DFT results

Crystal; Symmetry; experiment; Functional; Mean atomic volume [A^3/atom]
MgZnScAs2; P3m1; -; r2SCAN; 20
AuCs3Ge4; No. 59; volume = 35.69 Å³/atom (diffraction); r2SCAN; 37
hexagonal La2O3; P-3m1; La2O3 (Ia-3): volume = 18.62 Å³/atom (diffraction); HSE06; 16
Sc5Y3C2N2S4; No. 8; -; PET-OMat-S (machine-learned potential); 16
BaSrSnGeN4; I-4; -; PBEsol; 16
Zn3AgRh2; No. 65; -; PBEsol; 14
ZnCo2Sc2; No. 71; -; r2SCAN; 15
Bi2CoHf4; No. 140; -; PET-OMat-S (machine-learned potential); 23
Al3Rb2; No. 139; -; r2SCAN; 32
PbFCl-type lanthanum sulfofluoride; -; volume = 18.96 Å³/atom (diffraction); SevenNet-0 (machine-learned potential); 19
Al2Ni2CoTi; No. 65; -; r2SCAN; 12
Ag5LiI6; No. 157; -; PBEsol; 33
InK4Cl5; No. 87; -; PBEsol; 31
ordered Mg2Si0.75Ge0.25O4; No. 6; -; PBEsol; 11
Co5PdHfGe4; Amm2; -; HISS; 13
wolframite-type gallium orthoniobate; -; GaNbO4 (C2): volume = 12.59 Å³/atom (diffraction); r2SCAN; 11
chalcopyrite copper thiogallate; No. 122; volume = 18.75 Å³/atom (diffraction); PBEsol; 18
Hf8Co4Cu3Rh; I4/mmm; -; PBEsol; 16
Rh2Si; No. 62; -; PET-OMAD-S (machine-learned potential); 13
Mo3TaC2N2; No. 187; -; PET-OMAD-S (machine-learned potential); 10
NbTaMo7; Fmm2; -; PBEsol; 16
Mg2ZnSn5O8; Pmm2; -; rVV10; 17
TiNaCs2F6; No. 225; TiNaCs2F6 (P-3m1): volume = 17.47 Å³/atom (diffraction); r2SCAN; 17
Zr3NO; No. 148; -; r2SCAN; 14